First-principles data

Crystal; Space group; System; Functional; Remark; Result; lab value
Ti3WGe4Si4; P2; Ta substituting for Ti (next to 6 Ge, 4 Si, 2 Ti and 2 W), 1 in 6; PBEsol; -; density of states within about 0.4 eV of the Fermi energy 0.398 states/eV per atom; -
MgAgSe2O6; C2/m, No. 12; neutral point defect O_i, 30-atom supercell, referenced to the pure elements; r2SCAN+D3(BJ); -; defect formation energy -0.57 eV; -
Y-Pt-Ga compound Y2Pt2Ga; P4/mbm, No. 127; -; PET-OMAD-S (machine-learned potential); -; highest Γ-point phonon frequency of the simulation cell 210.7 cm^-1; -
Au-Cu compound Au5Cu4; I4/mmm, No. 139; -; SevenNet-0 (machine-learned potential); -; bulk modulus 141 GPa; -
Pt-Ni compound PtNi3; I4/mmm, No. 139; (100) face, 7.2 Å thick film; r2SCAN; -; "⟨d_NN⟩ 2.493 Å; extent of the slab's atomic coordinates along the surface normal 5.414 Å; separation of the closest pair of atoms 2.462 Å"; -
La6IrTe2 (lanthanum iridium telluride); P31m, No. 157; -; rev-vdW-DF2; -; density of states within about 0.4 eV of the Fermi energy 0.983 states/eV per atom; -
BiSb5Se6Te3; Cm, No. 8; isolated sheet, number of layers: 2; rMS-RPBEl; -; ionization energy 5.21 eV; -
ZrTiN (zirconium titanium nitride); C2/m, No. 12; -; PBEsol; -; θ_D^el 473.5 K; -
Ti-Co-Pt-Ga compound TiCoPtGa; I-4m2, No. 119; (100) face, 3.9 Å thick film; PET-OMat-S (machine-learned potential); -; surface formation energy 1.84 J m-2; -
Hf2ZrIn4; P4/mbm; -; r2SCAN; -; ΔE_f -0.15 eV per atom; -
FeSi2 (iron silicide); P4/mmm, No. 123; point defect Ti_Si, 1 in every 16 substituted; r2SCAN; -; substitution energy E_sub 0.15 eV; -
W-Cu-Pt-Ni compound W2Cu3Pt9Ni2; Fmm2, No. 42; -; PBEsol; -; mean bond length at the Cu site for 12-fold coordination 2.692 Å; -
CaSnO3; P21/c; neutral Ca vacancy, 40-atom cell, from the pure elements; r2SCAN; doubtful: it includes the strain energy of another functional's geometry; defect formation energy 9.87 eV; -
WMo2STe4Se; Cm, No. 8; -; rev-vdW-DF2; -; ΔE_f -0.38 eV per atom; -
CuFeSb (copper iron antimonide); R-3m, No. 166; -; PBEsol+DMFT; -; "largest local d moment surviving at long times in the paramagnet 1.074 μB; max. instantaneous d moment 2.008 μB"; -
Ru-Al compound RuAl2; I4/mmm, No. 139; (101) face, 5.9 Å thick film; LDA; doubtful: it includes the strain energy of another functional's geometry; surface formation energy 2.55 J m-2; -
NiCr2S4 (nickel chromium sulfide); C2/m, No. 12; (001) face, 5.1 Å thick film; PBEsol; -; net magnetization 0.00 μ_B/atom; -
Ti-Al compound Ti4Al; C2/c, No. 15; point defect Sn_Al, 1 in every 6 substituted; HISS; doubtful: the average over energy may be far from the value at the Fermi level itself, and can even change the other way; density of states within about 0.4 eV of the Fermi energy 0.679 states/eV per atom; -
Nb-V-Mo compound NbV6Mo2; -; film, in (001) orientation,, around 9 Å in thickness, indices relative to the ordered structure's axes, outermost V exchanged for Ti; PBEsol; -; "⟨d_NN⟩ 2.573 Å; height difference Δz between the highest and lowest atoms 7.648 Å; nearest-neighbour separation between a substitutional atom and the host film 2.550 Å"; -
Ni2Ge; P63/mmc; Sb substituting for Ge, 1 in 12; HSE06; -; density of states within about 0.4 eV of the Fermi energy 0.394 states/eV per atom; -
Ba2LaRuO6 (barium lanthanum ruthenium oxide); P-1, No. 2; -; HISS; not the ground state; "calculated max. energy gap near E_F 3.192 eV; calculated HOMO-LUMO gap 3.192 eV; largest atomic spin magnetic moment 1.976 μB"; ordered moment 1.96 μB (powder, for Ru, neutron diffraction)
gamma-Ti3O5; -; point defect Rh_Ti (site 1 of 2), 1 in every 12 substituted; r2SCAN; -; "a-axis lattice constant 10.13 Å; b 5.075 Å; c-axis length 7.187 Å; average distance from the impurity site to the 6 nearest atoms 2.220 Å; relative change in mean atomic volume 0.869 %"; -
TaWSe3Te; P3m1, No. 156; neutral point defect Se_Ta (next to 6 Se), calculated in a cell of 36 atoms; OFR2; doubtful: the cells may differ in a second way, such as a distortion that only some of them made, so their differences needn't come from the stated change; density of states within about 0.4 eV of the Fermi energy 0.245 states/eV per atom; -
Zr2C (zirconium carbide); P-3m1, No. 164; -; r2SCAN+SOC; -; mean atomic volume 17.5 Å³ per atom; -